DFT results

According to PET-OMAD-S (machine-learned potential), Ga4BN2As3 (space group R3m) has a lowest ω_opt(Γ) (< 0 if imaginary) of -290.8 1/cm.

According to GLLB-SC, K1 Nb1 O3 (space group P4mm, no. 99) (ε_biax = -2% in the (110) plane) (remark: doubtful) has a conduction-band effective mass of 0.54 mₑ.

At the LDA level, C2H10N2OTe3W (space group P21/c, no. 14) shows a calculated bandgap energy of 1.3 eV.

According to r²SCAN, Mo7 W5 (space group P2/m, no. 10) (ε_biax = -1% in the (001) plane) has a spectral reflectance at 589 nm of 59.44 %, an extinction coefficient at 589 nm of 3.800, a refractive index at 193 nm of 1.201 and an extinction coefficient at 193 nm of 3.438.

According to WC, Cr6 Ge6 Zr1 (space group P6/mmm, no. 191) (under uniaxial strain of -2.25% in the [0001] direction) has a density of states within about 0.4 eV of the Fermi energy of 0.872 states/eV per atom.

According to PBEsol+DMFT, RbCoO6I (space group P312) has a largest local d moment surviving at long times in the paramagnet of 0.984 Bohr magnetons and an instantaneous d-shell moment (maximum over sites) of 1.545 Bohr magnetons.

At the revTPSS level, Cd2 Hg2 Mg1 S5 (space group R3m, no. 160) (under 2 GPa) shows a hole effective mass mh* harmonically averaged over directions of 0.248 mₑ.

According to LDA, Bi4 Sb2 Se3 (space group P-3m1, no. 164) has a conduction-band effective mass of 0.07 mₑ.

At the r²SCAN level, Pt2Al3 (space group P-3m1) (-1% uniaxial strain along [11-20]) shows a unit cell dimension a of 4.211 Å, a cell length c of 5.197 Å, a density of 9.868 g/cm^3, an avg. NN distance rNN of 2.509 Å, a minimum distance from Pt to its nearest neighbors of 2.495 Å and a distance from platinum to the furthest atom in its first coordination sphere of 2.994 Å. As measured, unstrained Pt2Al3 (Ni2Al3 type, P-3m1) has a = 4.207, c = 5.173 Å (powder XRD with LaB6 standard). As measured, unstrained Pt2Al3 (phase not stated) has a density of 9.862 g/cm³ (phase stable below 1794 K, X-ray).

At the r²SCAN level, Na2MnS2 (space group Ibam) (remark: not the ground state) shows a conduction-band effective mass of 1.83 mₑ.

At the MACE-MPA-0 (machine-learned potential) level, Ga3 Mg1 Sr2 (space group Cm, no. 8) shows a bulk modulus B0 of 35 GPa.

At the r²SCAN level, Co6 Nb4 Ta3 (space group R-3m, no. 166) (ε_biax = +1.5% in the (0001) plane) shows an atomic volume of 14 Å³/atom.

According to rSCAN, an isolated sheet of ordered InTe0.5Se0.5 (remark: doubtful) has an ionization energy of 6.0 eV.

At the HSE level, PbMg7S6Se2 (space group P3m1) shows a formation energy from the elements of -1.3 eV per atom.

At the r²SCAN level, Al1 Mg2 O4 (space group I4/mmm, no. 139) shows a formation energy from the elements of -2.5 eV per atom.

According to r²SCAN, CoTe5 (space group Cmmm) has a unit cell dimension a of 3.932 Å, a length of lattice vector b of 15.46 Å, a cell length c of 5.890 Å, a density of 6.464 g/cm^3 and an avg. NN distance rNN of 2.781 Å.

According to MACE-MPA-0 (machine-learned potential), As1 I4 O12 Rb1 (space group C2, no. 5) has a formation energy from the elements of -0.8 eV per atom.

At the r2SCAN+D3(BJ) level, C8H18As2O4 (space group C2/m) shows a calculated direct band gap of 4.753 eV.

According to HSE06+D3(BJ), As2 Ga2 Se3 Te3 (space group P2/m, no. 10) has a calculated bandgap energy of 0.0 eV.

According to MS-B86bl, Au1 Br5 C3 Cl1 N1 (space group P21/m, no. 11) (remark: doubtful: it includes the strain energy of another functional's geometry) has a formation energy from the elements of 0.2 eV per atom.

At the HSE level, beta-WSi2 (under uniaxial strain of -0.8% in the [1-100] direction) shows a calculated direct band gap of 1.104 eV.

At the MACE-MPA-0 (machine-learned potential) level, Ba1 Bi1 (space group P63/mmc, no. 194) (remark: without LO-TO splitting) shows a highest optical phonon frequency at Γ of 89 1/cm.

At the GGA-PBEsol level, Mo1 Ta3 W2 (space group Cmmm, no. 65) shows a unit cell dimension a of 4.542 Å, a length of lattice vector b of 13.57 Å, a cell length c of 6.410 Å, a density of 16.92 g/cm^3 and an avg. NN distance rNN of 2.769 Å.

At the HSE12s level, Ca4 Se1 Sr2 Te5 (space group C2/m, no. 12) (under uniaxial strain of +1% in the [010] direction) shows a calculated bandgap energy of 2.3 eV.

At the r²SCAN level, F2 I2 Rb2 Sr1 (space group I4/mmm, no. 139) (lattice parameters set to Rb2CaF2I2 values) shows an elastic stiffness coefficient c13 of 9.08 GPa, an elastic stiffness coefficient c33 of 41.37 GPa, an elastic stiffness coefficient c44 of 9.45 GPa, a Poisson's ratio (Voigt–Reuss–Hill average) of 0.264, a longitudinal acoustic velocity (polycrystalline average) of 3.438 km s⁻¹ and an isotropic aggregate VS of 1.946 km s⁻¹.

According to HSE, Cu2 Pb1 S2 Te1 (space group Imm2, no. 44) has a density of states within about 0.2 eV of the Fermi energy of 0.573 states/eV per atom.

According to PET-OMat-S+D3(BJ) (machine-learned potential), Ga2 Mg2 S5 (space group P-3m1, no. 164) ((0001)-plane biaxial strain: +2%, cell clamped out of plane) has a strain energy of 7.223 meV atom⁻¹ and a mean biaxial stress (tension positive) of 2.801 GPa.

At the r²SCAN level, C2 Fe1 P2 Ru3 Sc2 (space group Cm, no. 8) (ε_biax = -0.8% in the (100) plane) shows an atomic volume of 13 Å³/atom.

At the SG4 level, Hf2ZrGe2 (space group P4/mbm) shows a calculated bandgap energy of 0.0 eV.

According to HSE, Fe7 Pd9 (space group I4/mmm, no. 139) (ε_biax = +0.5% in the (110) plane) (remark: not the ground state) has a magnetic moment per atom of 0.3 Bohr magnetons per atom.

According to MS1, S1 Se3 Sn5 Te1 (space group R3m, no. 160) has an atomic volume of 28 Å³/atom.

At the PET-OMAD-S (machine-learned potential) level, Al1 Cu1 Pd2 (space group P4/mmm, no. 123) shows an atomic volume of 13 Å³/atom.